First-principles data

| compound | space group | system | theory | remark | result | expt. |
|---|---|---|---|---|---|---|
| CdZn4O5 | I4/mmm | - | SCAN+rVV10 | doubtful: it includes the strain energy of another functional's geometry | ΔEf -1.46 eV atom⁻¹ | - |
| Ni | Pm-3n | - | MACE-MPA-0 (machine-learned potential) | - | volume 11.2 Å^3/atom | Ni (Fm-3m): volume = 10.94 Å³/atom (diffraction) |
| Ag7Si2 | P-3m1 | - | r²SCAN | - | volume 17.0 Å^3/atom | - |
| Mg₃Mn₃Se₂Te₄ | P3m1, trigonal | - | PBEsol | - | ΔEf -0.44 eV atom⁻¹ | - |
| InAl₂B₂As₅ | P1, triclinic | P1 atomic arrangement with 50% mixed pairs | PBEsol | - | volume 19.7 Å^3/atom | - |
| Hf₄GaS₈ | F4̄3m, cubic | - | HSE06 | without LO-TO splitting | highest-frequency Γ mode without LO–TO splitting 342 cm⁻¹ | - |
| Li2Ba2PBi | P-6m2 | - | mBJ | - | mh* (harmonic average over directions) 0.346 m_e | - |
| ZrV3 | P4/nmm | - | SevenNet-l3i5 (machine-learned potential) | - | B0 143 GPa | - |
| NaZr₃O₆ | Cm, monoclinic | - | SevenNet-l3i5 (machine-learned potential) | - | lowest optical phonon frequency at Γ (imaginary shown as negative) 64.15 cm⁻¹ | - |
| NaScO2 | R-3m | - | PBEsol | - | volume 14.1 Å^3/atom | volume = 11.77 Å³/atom (diffraction) |
| Hf₃GaC | Cmcm, orthorhombic | - | HSE06 | - | density of states within about 0.2 eV of the Fermi energy 0.392 states/eV per atom | - |
| Rh₂Pd₃ | R3̄m, rhombohedral | [11̄00] axis strained by +1.6%, remaining dimensions unchanged | r²SCAN | - | average nearest-neighbor distance 2.694 Å; shortest Pd–X distance (X in the first shell) 2.737 Å; longest center-to-vertex distance in the Pd coordination polyhedron 2.800 Å | - |
| CeBiO₂Te | P2₁/m, monoclinic | - | r²SCAN | - | net magnetization 0.18 μB per atom | - |
| CaCo₂Si₂ | I4/mmm, tetragonal | - | r²SCAN | - | ΔEf -0.56 eV atom⁻¹ | - |
| Pb₃Sn₃Se₂Te₄ | C2/m, monoclinic | - | PET-MAD-S 1.6 (machine-learned potential) | - | VRH shear modulus G 18.96 GPa; polycrystalline Young's modulus (Hill) 47.78 GPa; Poisson's ratio (Hill) 0.260; polycrystalline longitudinal sound velocity 2.884 km s⁻¹; polycrystalline shear wave velocity 1.641 km s⁻¹; Debye temperature ΘD from the average sound velocity 170.4 K | - |
| Mo₂CoAl₃ | R3̄m, rhombohedral | - | SevenNet-l3i5 (machine-learned potential) | - | volume 13.9 Å^3/atom | - |
| Ta₃WCN₂ | Imm2, orthorhombic | - | PET-OMAD-S (machine-learned potential) | - | lowest optical phonon frequency at Γ (imaginary shown as negative) 80.99 cm⁻¹ | - |
| KLiMg3O4 | Cm | - | PBEsol | - | electron effective mass m* 0.38 m_e | - |
| Ca₂Sc₃O₆ | C2/m, monoclinic | - | MACE-MPA-0 (machine-learned potential) | - | VRH shear modulus G 66.94 GPa; polycrystalline Young's modulus (Hill) 162.6 GPa; Poisson's ratio (Hill) 0.215; polycrystalline longitudinal sound velocity 7.240 km s⁻¹; polycrystalline shear wave velocity 4.363 km s⁻¹; Debye temperature ΘD from the average sound velocity 605.5 K | - |
| Fe₈GaN₄ | I4/m, tetragonal | - | MACE-MPA-0 (machine-learned potential) | - | volume 9.6 Å^3/atom | - |
| Ti₆IrBi | Pm3̄, cubic | pressurized to 1.5 GPa | HSE06 | - | volume 16.6 Å^3/atom | - |
| cinnabar-type mercury(II) selenide | - | [112̄0]–[11̄00] shear strain: +3.6% | G0W0+BSE | - | median optical transition energy 3.985 eV | - |
| copper zinc silicon selenide (Cu₂ZnSiSe₄) | Pmn2₁, orthorhombic | - | r²SCAN | - | volume 21.1 Å^3/atom | - |
| CsTlZn₂Sb₂ | P3̄m1, trigonal | - | r²SCAN | - | volume 32.9 Å^3/atom | - |
| BaMgAg₂V₂O₈ | P3̄, trigonal | - | TM | doubtful: it includes the strain energy of another functional's geometry | ΔEf -2.18 eV atom⁻¹ | - |
| ZnAl₅ | Cmmm, orthorhombic | - | r²SCAN | - | volume 15.7 Å^3/atom | - |
| Hg₂Zn₅S₅Se₂ | R3m, rhombohedral | +1.6% (0001) biaxial strain, out-of-plane dimension fixed | PBEsol | - | electron effective mass m* 0.08 m_e | - |
| Ba₃GaAlSn₂ | Imm2, orthorhombic | - | PBEsol | without LO-TO splitting | highest-frequency Γ mode without LO–TO splitting 323 cm⁻¹ | - |
| HgZn6Se7 | R3m | - | Stillinger-Weber (force field) | without LO-TO splitting | highest-frequency Γ mode without LO–TO splitting 334 cm⁻¹ | - |
| Ba₂EuSb₂ | P3̄m1, trigonal | - | PET-OMat-S (machine-learned potential) | without LO-TO splitting | highest-frequency Γ mode without LO–TO splitting 117 cm⁻¹ | - |
| BaLa₂SnO₆ | R3̄, rhombohedral | - | SCAN | - | calculated lowest direct band-gap energy E_dir 4.615 eV | - |
| In₂Ga₃Al₂As₇ | R3m, rhombohedral | - | r²SCAN | - | ΔEf -0.46 eV atom⁻¹ | - |